Computed values

Crystal & Space group & System & Functional & Remark & Result & experiment \\
\hline
BiNbO4 & Cmmm, No. 65 & - & PBE & - & computed band gap 1.38 eV & BiNbO4 (Pnna): optical gap = 3.08 eV (at an unstated temperature, by diffuse reflectance, on a polycrystal) \\
MnPC & Pmm2, No. 25 & - & revTPSS & doubtful: it includes the strain energy of another functional's geometry & formation energy 0.49 eV/atom & - \\
Ga2InP3 & P3m1, No. 156 & -1.5% isotropic strain within the (0001) plane & GLLB-SC & - & hole mass (harmonic mean over directions) 0.262 m_e & - \\
CaCdGe & P-62m, No. 189 & - & PET-OMAD-S (machine-learned potential) & - & formation energy -0.54 eV/atom & - \\
Ruddlesden–Popper Sr3Ru2O7 & I4/mmm, No. 139 & - & PBEsol & - & lattice constant a 3.902 Å; lattice constant c 20.30 Å; density 6.199 g/cm³; mean distance to the nearest neighbour 2.107 Å & a = 3.88, c = 20.68 Å \\
Sr2HfRuO6 & I4/m & -2% biaxial strain in the (100) plane & PBE & - & density of states within about 0.2 eV of the Fermi level 0.272 states/eV per atom; spin polarisation near the Fermi level -97.45 %; largest spin moment on one atom 1.396 μB; energy relative to the unstrained cell 10.98 meV/atom; mean in-plane stress, positive in tension -6.720 GPa & - \\
Ba2LaCu3O7 & Pmmm, No. 47 & ε_[001] = -2%, uniaxial & PBE & - & lattice constant a 3.936 Å; lattice constant b 3.997 Å; lattice constant c 11.69 Å; density 6.469 g/cm³; mean distance to the nearest neighbour 2.132 Å; shortest distance from Cu to its first shell of neighbours 1.864 Å & Ba2LaCu3O7 (Pmmm): a = 3.897, b = 3.934, c = 11.791 Å (X-ray powder diffraction, on the paper's own axes) \\
MnTe & P6_3/mmc, No. 194 & P = 4 GPa & PBE & doubtful & density of states within about 0.2 eV of the Fermi level 0.457 states/eV per atom & - \\
AlB5As6 & Amm2, No. 38 & - & PBE+D3(BJ) & - & mean electron effective mass 0.15 m_e & - \\
Co6BGe4 & P6_3/mmc, No. 194 & - & PBE & - & lattice constant a 5.053 Å; lattice constant c 12.53 Å & - \\
SrMnBi2 & I-4m2, No. 119 & ε_[110] = +1.5%, uniaxial & r²SCAN & - & net magnetic moment 0.00 μB/atom & - \\
PtPd2NiSi4 & Pm, No. 6 & +2% isotropic strain within the (010) plane & PBEsol & - & density of states within about 0.2 eV of the Fermi level 0.296 states/eV per atom; energy relative to the unstrained cell 6.643 meV/atom; mean in-plane stress, positive in tension 3.163 GPa & - \\
rocksalt GaP & Fm-3m, No. 225 & - & optB88-vdW & - & bulk modulus 81 GPa & GaP (zincblende, F-43m): bulk modulus = 88.7 GPa \\
Hf3N4 & I-43d & - & PET-OMAD-S (machine-learned potential) & - & volume 15.0 Å³/atom & - \\
1T-HfS2 & P-3m1, No. 164 & - & LDA & - & elastic constant C33 53.69 GPa; elastic constant C44 15.40 GPa; Poisson's ratio (Hill average) 0.207 & - \\
SiO2 & P6222 & +0.5% uniaxial strain along [0001] & CHGNet 0.3.0 (machine-learned potential) & - & volume 14.1 Å³/atom & unstrained SiO2 (P6222): volume = 13.23 Å³/atom (diffraction) \\
In2AsSb & P3m1, No. 156 & - & PBE+D3 & without LO-TO splitting & highest zone-center phonon frequency 201 cm-1 & - \\
TiMoN2O2 & C2/m, No. 12 & +1% isotropic strain within the (010) plane & PBE & - & hole mass (harmonic mean over directions) 1.913 m_e; energy relative to the unstrained cell 2.578 meV/atom; mean in-plane stress, positive in tension 3.164 GPa & - \\
FePd2PtNi4 & P4mm, No. 99 & - & EAM (force field) & - & volume 12.3 Å³/atom & - \\
Cr3Fe3Ga2C2 & P-4m2 & - & PBE & - & density of states within about 0.2 eV of the Fermi level 0.810 states/eV per atom; spin polarisation near the Fermi level -27.90 %; largest spin moment on one atom 1.365 μB & - \\
GeSi2O6 & C2, No. 5 & - & AM05 & doubtful: it includes the strain energy of another functional's geometry & formation energy -2.25 eV/atom & - \\
NbZr3N4 & Cmmm, No. 65 & sheared by +2.25% between the [001] and [100] axes & LAK & - & computed band gap 0.00 eV & - \\
BaPbZr2O6 & Pmm2, No. 25 & +2% isotropic strain within the (001) plane & PET-MAD-S 1.6 (machine-learned potential) & - & volume 15.2 Å³/atom & - \\
Mn4Se3Te & Pmm2, No. 25 & ε_[100] = -2.4%, uniaxial & PBE & - & lattice constant a 3.764 Å; lattice constant b 6.272 Å; lattice constant c 6.737 Å; density 6.100 g/cm³; mean distance to the nearest neighbour 2.667 Å; shortest distance from Mn to its first shell of neighbours 2.632 Å & - \\